Calculated properties

(10-10) wurtzite CdTe surface, 11.8 Å thick layer by HSE06@PBE => theoretical lowest direct bandgap 2.025 eV [measured: CdTe (P63mc): band gap 1.47 eV (film, UV-Vis absorption)]
orthorhombic ordered W₀.₅Mo₀.₅Te₂ in Pmmn, #59, sheet, 1L nanosheet by HSE06@PBE => theoretical lowest direct bandgap 1.497 eV
(11-20) trigonal InCuO₂ surface in P3m1, #156, 3.4 Å thick layer by revPBE => theoretical lowest direct bandgap 1.028 eV
(10-10) trigonal AlSc₂N₃ surface in P-3m1, #164, 8.0 Å thick layer by GLLB-SC => theoretical lowest direct bandgap 2.160 eV
argutite (GeO₂) by HSE => theoretical lowest direct bandgap 3.743 eV [measured: band gap 4.68 eV (rutile)]
rhombohedral Bi₂Te₂S in R3m, #160 by DFT-LDA => theoretical lowest direct bandgap 0.392 eV [measured: Bi2Te2S (R-3m): band gap 0.22 eV (polycrystal, from the Seebeck coefficient against temperature)]
(100) monoclinic ordered Hf₀.₅Zr₀.₅O₂ surface in P2₁, #4, 15.3 Å thick layer by PBE0@PBE => theoretical lowest direct bandgap 6.094 eV
orthorhombic BN in Fmm2, #42, sheet, 2-layer-thick film by WC => theoretical lowest direct bandgap 4.256 eV [measured: BN (hexagonal (layered), P63/mmc): smallest direct gap 6.42 eV (film, 300 K, photocurrent excitation spectroscopy)]